Simulation summary

## ordered In0.6Ga0.2Al0.2N (space group R3m)
DFT (PBEsol) results
cell volume per atom: 14 Å³ per atom

## ordered CdSe0.25Te0.75 (space group Pmm2)
WC results
theoretical energy band gap: 0.4 eV

## Cs2CdSe2O6 (space group R-3m)
DFT (PBEsol) results
cell parameter a: 5.826 Å
lattice parameter c: 20.70 Å
density ρ: 5.176 g/cm³
mean nearest-neighbor separation: 2.045 Å
lab value: a = 5.825, c = 20.801 Å (298 K, diffraction)

## ilmenite-type ZnTiO3 (space group R-3)
DFT-LDA results
low-frequency dielectric constant: 24
lab value: static permittivity = 19 (microwave dielectric resonator)